{"formula": "cattierite (CoS2)", "case": "(001) surface, 10.8 Å film", "xc": "DFT (PBE)", "vacuum work function [eV]": 4.77}
{"formula": "cubic nickel hydride NiH", "sg": "Fm-3m", "case": "(001) surface, 9.2 Å film", "xc": "DFT (LDA)", "vacuum work function [eV]": 5.24}
{"formula": "orthorhombic Pt2GeSi", "sg": "Pmc2_1", "case": "(010) surface, 12.2 Å film", "xc": "DFT (PBE)", "vacuum work function [eV]": 4.63}
{"formula": "Hg2P3Cl", "sg": "C2/c", "case": "(001) surface, 15.0 Å film", "xc": "PBE+D3(BJ)", "remark": "doubtful: a missing or small moment may come from starting with too little spin, or none", "vacuum work function [eV]": 5.07}
{"formula": "hexagonal BiPd intermetallic", "sg": "P6_3/mmc", "case": "(11-20) surface, 4.3 Å film", "xc": "DFT (PBE)", "vacuum work function [eV]": 3.74}
{"formula": "Co", "sg": "Fd-3m", "case": "(111) surface, 9.4 Å film", "xc": "DFT (PBEsol)", "vacuum work function [eV]": 5.13, "experiment": "Co (P63/mmc): work function = 5 eV (approximate mid-value of reported values)"}
{"formula": "Hf4PtCd intermetallic", "case": "thin (100)-oriented layer, about 12 Å thick ({001} on the underlying tetragonal axes)", "xc": "DFT (PBE)", "vacuum work function [eV]": 4.16}
{"formula": "hexagonal FePd intermetallic", "sg": "P6_3/mmc", "case": "(10-10) surface, 4.6 Å film", "xc": "r²SCAN+rVV10", "vacuum work function [eV]": 4.73}
{"formula": "NaCl-type ScBi", "case": "(001) surface, 15.0 Å film", "xc": "DFT (PBE)", "vacuum work function [eV]": 4.12}
{"formula": "LiPd2Sn intermetallic", "case": "thin (110)-oriented layer, about 9 Å thick, with Zn for the outermost Sn", "xc": "AM05", "vacuum work function [eV]": 3.70}
{"formula": "ε-TaN", "sg": "P-62m", "case": "(10-10) surface, 16.5 Å film", "xc": "DFT (PBEsol)", "vacuum work function [eV]": 4.44, "experiment": "TaN (phase not stated): work function = 4.3 eV (film, approximate, gate metal)"}
{"formula": "monoclinic titanium molybdenum silicide TiMoSi4", "sg": "P2/c", "case": "(001) surface, 5.9 Å film", "xc": "DFT (r2SCAN)", "vacuum work function [eV]": 4.83}
{"formula": "rhombohedral PdNi intermetallic", "sg": "R-3m", "case": "(10-10) surface, 4.6 Å film", "xc": "DFT (PBEsol)", "vacuum work function [eV]": 5.03}
{"formula": "hexagonal niobium sulfide NbS", "sg": "P-6m2", "case": "(11-20) surface, 9.8 Å film", "xc": "WC", "vacuum work function [eV]": 4.16}
{"formula": "Cu2NiSn", "sg": "Cmcm", "case": "(001) surface, 6.5 Å film", "xc": "DFT (r2SCAN)", "vacuum work function [eV]": 4.59}
{"formula": "rhombohedral titanium tantalum carbide TiTaC2", "sg": "R-3m", "case": "(10-10) surface, 3.6 Å film", "xc": "DFT (PBEsol)", "vacuum work function [eV]": 3.73}
{"formula": "TiMoGe2Si2", "sg": "C2", "case": "(100) surface, 6.3 Å film", "xc": "DFT (PBEsol)", "vacuum work function [eV]": 4.40}
{"formula": "WGeSi", "case": "thin (100)-oriented layer, about 8 Å thick, with V for the outermost Ge", "xc": "DFT (LDA)", "vacuum work function [eV]": 4.67}
{"formula": "Nb3WTe6S2", "case": "2D sheet", "xc": "DFT (LDA)", "vacuum work function [eV]": 5.28}
{"formula": "NiAl", "sg": "C2/m", "case": "(100) surface, 21.4 Å film", "xc": "vdW-DF-C09", "vacuum work function [eV]": 4.32, "experiment": "NiAl (CsCl structure (B2), Pm-3m): work function = 4.81 eV ((110) face, photoemission low-energy cutoff)"}
{"formula": "tetragonal strontium silver nickel arsenide SrAgNiAs2", "sg": "I-4m2", "case": "(100) surface, 8.5 Å film", "xc": "DFT (PBEsol)", "vacuum work function [eV]": 3.85}
{"formula": "iron antimonide FeSb2", "case": "thin (001)-oriented layer, about 8 Å thick, with Ni for the outermost Fe", "xc": "DFT (r2SCAN)", "remark": "doubtful", "vacuum work function [eV]": 4.57}
{"formula": "PdZnAl intermetallic", "case": "thin (110)-oriented layer, about 8 Å thick, with Ga for the outermost Zn", "xc": "DFT (PBEsol)", "vacuum work function [eV]": 4.49}
{"formula": "trigonal Hf2CN", "sg": "P-3m1", "case": "(10-10) surface, 10.9 Å film", "xc": "DFT (LDA)", "vacuum work function [eV]": 3.62}
{"formula": "orthorhombic PtPdGeSi", "sg": "Pmn2_1", "case": "(100) surface, 5.4 Å film", "xc": "DFT (PBEsol)", "vacuum work function [eV]": 4.73}
{"formula": "frohbergite (FeTe2)", "case": "(010) surface, 15.4 Å film", "xc": "rSCAN", "remark": "doubtful", "vacuum work function [eV]": 4.91}
{"formula": "orthorhombic CoNiGeSi", "sg": "Pmc2_1", "case": "(010) surface, 5.8 Å film", "xc": "DFT (PBE)", "vacuum work function [eV]": 3.98}
{"formula": "WC-type NbN", "sg": "P-6m2", "case": "(11-20) surface, 8.8 Å film", "xc": "DFT (PBE)", "vacuum work function [eV]": 4.05, "experiment": "NbN (phase not stated): work function = 3.92 eV"}
{"formula": "tetragonal PtNi4Al5 intermetallic", "sg": "P4/mmm", "case": "(110) surface, 6.1 Å film", "xc": "DFT (r2SCAN)", "vacuum work function [eV]": 4.84}
{"formula": "Ni2Ag3 intermetallic", "case": "thin (100)-oriented layer, about 8 Å thick", "xc": "DFT (PBE)", "vacuum work function [eV]": 4.50}
{"formula": "PtCuSn2 intermetallic", "case": "thin (10-10)-oriented layer, about 11 Å thick, with Ge for the outermost Sn", "xc": "DFT (PBE)", "vacuum work function [eV]": 4.51}
{"formula": "orthorhombic NiSn intermetallic", "sg": "Pnma", "case": "(100) surface, 8.8 Å film", "xc": "DFT (PBEsol)", "vacuum work function [eV]": 4.49}